Calculated properties

Calculations on ordered GeS<sub>0.75</sub>Se<sub>1.25</sub> (C2, no. 5) with AM05 yield a theoretical energy band gap of 1.80 eV.

Calculations on Zr<sub>5</sub>Te<sub>4</sub> (I4/m, no. 87) with DFT (PBEsol) yield a theoretical energy band gap of 0.00 eV.

Calculations on Ag<sub>2</sub>ZnSnO<sub>4</sub> (C2/m, no. 12) with DFT-LDA (remark: doubtful: the gap is so narrow that the bands may be crossed or inverted) yield a theoretical energy band gap of 0.02 eV.

With DFT (PBEsol), we obtain for ordered Ta<sub>0.25</sub>Nb<sub>0.75</sub>(110) (Fm-3m, no. 225) (d<sub>slab</sub> = 9.3 Å) a theoretical energy band gap of 0.00 eV.

Calculations on AgCuNiSn(100) (Pmn2<sub>1</sub>, no. 31) (d<sub>slab</sub> = 4.5 Å) with DFT (PBE) yield a theoretical energy band gap of 0.00 eV.

With PBE0, we obtain for MgO a theoretical energy band gap of 7.25 eV. In the lab, it shows a band gap of 7.77 eV (reflectance).

Calculations on RuNiAl<sub>2</sub>(110) (P4/mmm, no. 123) (d<sub>slab</sub> = 12.6 Å) with DFT (PBE) yield a theoretical energy band gap of 0.00 eV.

Calculations on a sheet of SnCrTe3 with DFT (PBEsol) yield a theoretical energy band gap of 0.15 eV.

Calculations on a two-dimensional (2D) nanosheet of HfSSe (P-3m1, no. 164) (N = 3 layers) with PBE0@PBE yield a theoretical energy band gap of 2.07 eV.

With HSE06@PBE, we obtain for Mg<sub>2</sub>CdZnS<sub>4</sub> (Pm, no. 6) a theoretical energy band gap of 3.39 eV.

With DFT (PBEsol), we obtain for zinc-blende Si<sub>0.5</sub>Ge<sub>0.5</sub> a theoretical energy band gap of 0.47 eV. Measurements on Si0.5Ge0.5 (alloy, amorphous) find an optical gap of 1.45 eV (film, hydrogenated a-Si,Ge:H, about 50 at.% Ge, glow discharge, Tauc plot).

Calculations on CaMg<sub>2</sub>Bi<sub>2</sub>(0001) (P-3m1, no. 164) (d<sub>slab</sub> = 7.6 Å) with PBE0@PBE yield a theoretical energy band gap of 1.91 eV.

Calculations on the (11-20) surface of MgCdSSe (P3m1) (8.3 Å film) with PBE0@PBE yield a theoretical energy band gap of 3.74 eV.

Calculations on VSnH (P-6m2, no. 187) with DFT (PBE) yield a theoretical energy band gap of 0.00 eV.

With PBE0, we obtain for Ba<sub>4</sub>ZrSnTi<sub>2</sub>O<sub>12</sub> (Pmm2, no. 25) a theoretical energy band gap of 4.96 eV.

With rev-vdW-DF2, we obtain for B2 ScAg a theoretical energy band gap of 0.00 eV.